Within r2SCAN, Hf2RhNi (space group P4/mmm) is found to have a volume per atom of 16.5 Å³ per atom.
Sn3Ge8Si (space group P3m1) (sheared by +4.5% between the [11-20] and [0001] axes) was studied in HSE06, where its calculated band gap E_g equals 0.00 eV.
Ir2PtNi (space group I-4m2) (+1.5% biaxial strain parallel to (001)) was studied in HSEsol, where its calculated band gap E_g equals 0.00 eV.
Within r2SCAN, La5ScIn2N2 (space group I4/mmm) is found to have a density of states within about 0.4 eV of the Fermi energy of 0.504 states/eV per atom and a maximum zone-centre phonon frequency ω_max of the modelled cell of 400.2 cm^-1.
Ti3HfAl2C2 (space group P3m1) was studied in HSE06, where its volume per atom equals 14.4 Å³ per atom.
Within r²SCAN+D3(BJ)-ATM, Li3Cu (space group Fm-3m) is found to have a formation energy from the elements of 0.05 eV per atom.
MgAl2Se4 (space group Cccm) was studied in r2SCAN, where its wavenumber of the lowest-lying optical phonon at the Brillouin zone centre (negative if imaginary) equals -99.48 cm^-1.
Ca4PBiBrCl (space group P2/m) was studied in HSE06, where its mean interatomic distance between bromine and its 6 nearest neighbouring atoms equals 3.190 Å and its mean interatomic distance between chlorine and its 6 nearest neighbouring atoms equals 3.321 Å.
Nb5Ge (space group Cmmm) was studied in BLYP, where its density of states within about 0.4 eV of the Fermi energy equals 0.879 states/eV per atom.
Within r2SCAN, YRhIn2 (space group Cmcm) (-0.8% biaxial strain parallel to (100)) (remark: without LO-TO splitting) is found to have a highest optical phonon frequency at Γ of 180 cm^-1.
Zr2Ta2SiGe (space group Imma) (+2% biaxial strain in the (001) plane, other dimensions held) was studied in PET-OMAD-S (machine-learned potential) (remark: without LO-TO splitting), where its highest optical phonon frequency at Γ equals 327 cm^-1.
Within mBEEF, Ba3La (space group Pmm2) is found to have a density of states within about 0.2 eV of the Fermi energy of 1.753 states/eV per atom.
Within r2SCAN, RbCdYF6 (space group P312) is found to have a mass density of 3.704 g cm⁻³, a nearest-neighbor distance averaged over all atoms of 2.262 Å, a unit-cell parameter a of 6.012 Å and a mean distance between the yttrium site and the 6 closest atoms of 2.182 Å.
Within HSEsol, Pb3Sn2HgTe6 (space group C2/m) is found to have a calculated band gap E_g of 0.00 eV.
SrPt2Cd3 (space group P6/mmm) was studied in r2SCAN, where its ρλ product along [001] equals 8.177 10⁻¹⁶ Ω m².
Within MGGAC, LiBaInSb2 (space group I-4m2) is found to have an orientationally averaged effective hole mass (harmonic average) of 0.186 m_0.
Ba2Ca4Sr3Mg3 (space group C2/m) was studied in SG4, where its formation energy from the elements equals -0.02 eV per atom.
Cs2TeCl2Br4 (space group I4/mmm) (lattice parameters set to Rb2TeCl2Br4 values) was studied in PBEsol (remark: without LO-TO splitting), where its highest optical phonon frequency at Γ equals 254 cm^-1.
Within HSE06+D3, AgNCO (space group P21/m) (-1.5% uniaxial strain along [100]) is found to have a volume per atom of 15.8 Å³ per atom. Measurements on unstrained AgNCO (P21/m) find a volume of 14.89 Å³/atom (diffraction).
Within PBEsol, Al3Te2Se (space group C2/m) is found to have a volume per atom of 22.8 Å³ per atom.
ordered Si0.25Ge0.75S (space group Cm) was studied in rVV10, where its mass density equals 3.219 g cm⁻³, its nearest-neighbor distance averaged over all atoms equals 2.238 Å, its unit-cell parameter a equals 6.931 Å, its b-axis length equals 8.381 Å, its c lattice constant equals 6.869 Å and its cell angle beta (conventional cell) equals 104.6 degrees.
Within r2SCAN, ordered BeHgS0.5Te1.5 (space group Pmm2) is found to have a unit-cell parameter a of 4.107 Å, a b-axis length of 4.176 Å, a c lattice constant of 12.22 Å, a mass density of 6.606 g cm⁻³ and a nearest-neighbor distance averaged over all atoms of 2.518 Å.
tetragonal SiS2 (+0.8% biaxial strain parallel to (100)) was studied in HSE06+BSE, where its RI at 589 nm (incl. excitons) equals 2.500.
Within rVV10, AlPGeS (space group P3m1) is found to have a calculated band gap E_g of 0.85 eV.
Al2SiTe (space group I-42d) (+2.25% shear strain between [001] and [100]) was studied in PBE0, where its wavenumber of the lowest-lying optical phonon at the Brillouin zone centre (negative if imaginary) equals 80.52 cm^-1.
Within HLE17, Mn3HgS3Te (space group Pmm2) (lattice parameters set to Mg3HgS3Te values) is found to have a maximum local spin moment of 4.568 μ_B.
Nb8Ag (space group I4/mmm) was studied in PBEsol+DMFT, where its maximum long-time d-shell magnetic moment in the paramagnetic phase equals 0.124 μ_B, its largest unscreened (instantaneous) d-shell local moment equals 1.757 μ_B and its quasiparticle mass renormalisation equals 1.118.
Cu2Ga2STe3 (space group C2) was studied in PET-MAD-S 1.6 (machine-learned potential), where its G_VRH equals 26.98 GPa, its aggregate Young's modulus Y (VRH) equals 69.97 GPa, its Voigt-Reuss-Hill Poisson ratio ν_VRH equals 0.297, its longitudinal sound speed in the polycrystalline material equals 4.058 km/s, its shear sound speed (polycrystalline) equals 2.181 km/s and its Debye characteristic temperature from elastic data equals 248.2 K.
TaAu5 (space group C2/m) (under 9 GPa pressure) was studied in HSE06, where its density of states within about 0.2 eV of the Fermi energy equals 0.310 states/eV per atom.
Within HSE06, InGaZnO4 (space group R3m) (under uniaxial strain of +1% in the [0001] direction) is found to have a calculated band gap E_g of 2.97 eV. Experimentally, unstrained InGaZnO4 (R-3m) has a band gap of 3.27 eV (powder, optical gap).
Be3ZnAt8 (space group C2) was studied in r²SCAN+D3(BJ), where its formation energy from the elements equals -0.65 eV per atom.
TiSTe (space group P63mc) was studied in SCAN+rVV10, where its formation energy from the elements equals -1.19 eV per atom.